Compound; Symmetry; Case; Theory; Remark; Result; measured
monoclinic MgBiS2I; C2/m, #12; -; vdW-DF-cx; -; V/N 25.1 A^3/atom; -
tetragonal YRu2P2; I4/mmm, #139; -; DFT-HSE06; -; V/N 15.3 A^3/atom; -
orthorhombic Ta2VN3; Ima2, #46; -; HSE12s; -; calculated bandgap energy 0.00 eV; -
triclinic CdGaAlSeS2Te; P1, #1; -; AM05; -; V/N 26.0 A^3/atom; -
Hf2NbC2N; I4mm; on the lattice of Hf2ZrC2N; DFT-PBEsol; -; "nearest-neighbor distance averaged over all atoms 2.270 Å; mean distance between the niobium site and the 6 closest atoms 2.296 Å"; -
chalcopyrite copper indium selenide; I-42d, #122; -; PET-OMAD-S (machine-learned potential); -; "elastic constant C44 29.98 GPa; VRH Poisson's ratio 0.350; longitudinal wave speed cL in a polycrystal 3.871 km/s; polycrystalline shear wave velocity 1.859 km/s; θD^el 215.5 K"; Poisson's ratio 0.35 (polycrystal, 295 K, from pulse-echo speeds of sound), longitudinal speed of sound 3.77 km/s (diamond-like, literature experiment), transverse speed of sound 2.1 km/s (diamond-like, literature experiment), Debye temperature 221.9 K (chalcopyrite)
rhombohedral RuAlCl6; R-3m, #166; +2% axial strain in the [0001] direction; optB88-vdW; not the ground state; magnetic moment 0.00 μ_B/atom; -
LuCuGa; P63/mmc; -; DFT-r2SCAN; -; density of states within about 0.2 eV of the Fermi energy 0.451 states/eV per atom; -
Cs3AgAuI; I4/mmm; -; MS-PBEl; -; formation energy per atom -0.57 eV/atom; -
rhombohedral CaYIrRh3; R3m, #160; sheared by +3.6% between the [0001] and [1-100] axes; HSEsol; -; "density of states within about 0.2 eV of the Fermi energy 0.566 states/eV per atom; E_strain 4.187 meV/atom; stress in shear 2.121 GPa"; -
LaZn2Al2; P4/mmm; -; MACE-MPA-0 (machine-learned potential); -; lowest zone-center optical phonon frequency (negative if imaginary) 103.1 cm-1; -
TaNb2MoP4; P3m1; -; PET-OMAD-S (machine-learned potential); without LO-TO splitting; top zone-centre optical mode 404 cm-1; -
cubic double perovskite strontium aluminum tantalate; -; (110)-plane biaxial strain: +2%; optB88-vdW; -; "E_strain 10.80 meV/atom; average in-plane stress (tensile positive) 6.981 GPa"; -
tetragonal Na2BaSrSb2; P-4m2, #115; -; DFT-HSE06; -; lowest zone-center optical phonon frequency (negative if imaginary) 52.42 cm-1; -
tetragonal Co2HfSi2; I4/mmm, #139; (100)-plane biaxial strain: -1.5%; PET-MAD-S 1.6 (machine-learned potential); -; V/N 12.8 A^3/atom; -
Cr4N; Cmmm; -; DFT-PBEsol; doubtful: it relaxed to a cell whose proportions differ from the given one's by over 8%; density of states within about 0.2 eV of the Fermi energy 1.053 states/eV per atom; -
trigonal SnGe5; P3m1, #156; 3 GPa; GFN1-xTB (tight binding); -; V/N 24.6 A^3/atom; -
Hg2Be3S5; R3m; -; DFT-r2SCAN; -; "density 5.290 g/cc; nearest-neighbor distance averaged over all atoms 2.173 Å; unit cell dimension a 3.670 Å; lattice parameter c 47.50 Å; mean distance between the beryllium site and the 4 closest atoms 2.181 Å"; -
rhombohedral CIN; R3m, #160; -; rVV10; -; V/N 24.8 A^3/atom; -
K2HfCl2I4; C2/m; -1.2% uniaxial strain along [001]; DFT-PBEsol; -; "⟨ε∞⟩ 4.027; long-wavelength refractive index n∞ averaged over polarisation directions 2.007"; -
trigonal Ga2AlN2As; P3m1, #156; -; DFT-r2SCAN; -; "phonon-limited basal-plane resistivity at room temperature 32.11 uOhm cm; c-axis ρe-ph at room temperature 56.65 uOhm cm; electron-phonon coupling constant λ 0.241; average distance an electron travels between collisions at room temperature 17.51 nm"; -
trigonal SnPb6Si; P3m1, #156; -; AM05; -; density of states within about 0.2 eV of the Fermi energy 0.355 states/eV per atom; -
orthorhombic InAl2GaP3As; Amm2, #38; -; DFT-PBEsol; -; calculated bandgap energy 1.26 eV; -
tetragonal CaRu2P2; I4/mmm, #139; -; DFT-HSE06; -; lowest zone-center optical phonon frequency (negative if imaginary) 165.4 cm-1; -